Simulation summary

## Hf2SSe3 (Pmn21)
rVV10 results
hole mass (harmonic mean over directions): 0.278 m_e
shear modulus (Hill average): 19.85 GPa
Young's modulus (Hill average): 50.19 GPa
Poisson's ratio (Hill average): 0.264

## Tl2InTiCl6 (R-3)
HSE06 results
largest spin moment on one atom: 0.898 μB

## tetragonal SrTiO3 (I4/mcm), V substituting for Sr, 1 in 8
HSE06 results
remark: doubtful
calculated widest gap near the Fermi level: 1.437 eV
experimental value: undoped SrTiO3 (perovskite, I4/mcm): band gap 3.26 eV (single crystal, 3 K, optical absorption)

## In5GaP6 (C2), (100) surface, 6.2 Å film
LDA results
remark: doubtful: the result may owe much to the strain of another method's geometry
calculated band gap: 0.7 eV

## BaFeSi3 (I4mm), neutral V_Si (5-fold site), 25-atom cell
r2SCAN results
density of states within about 0.4 eV of the Fermi level: 0.545 states/eV per atom
spin polarisation near the Fermi level: -40.06 %
net spin moment of the cell: 8.772 μB
largest spin moment on one atom: 2.221 μB

## YSc4AlN6 (C2/m), neutral V_Sc (site 2 of 2), 36-atom cell, from the pure elements
HSE06 results
remark: doubtful: it includes the strain energy of another functional's geometry
formation energy: 10.7 eV

## ordered In0.75Al0.25Sb(11-20) surface (P3m1), 11.3 Å film
r2SCAN+rVV10 results
calculated smallest direct gap: 1.280 eV

## Pd2Au3Cu (C2/m)
PBEsol results
density of states within about 0.4 eV of the Fermi level: 0.462 states/eV per atom

## ordered HgSe0.2Te0.8 (Cm)
PBEsol+D3 results
remark: doubtful: it includes the strain energy of another functional's geometry
formation energy: 0.0 eV per atom

## Ag2GeS3 (Cm), Cd_Ag, 1 in 12
PET-OMat-S (machine-learned potential) results
substitution energy: -0.5 eV

## beta-Nb2C (P-31m), (11-20) surface, 8.1 Å film
HSE06 results
remark: doubtful: it includes the strain energy of another functional's geometry
surface energy: 3.5 J/m²

## CsGeTaS5 (P-1)
HSE12 results
calculated smallest direct gap: 2.177 eV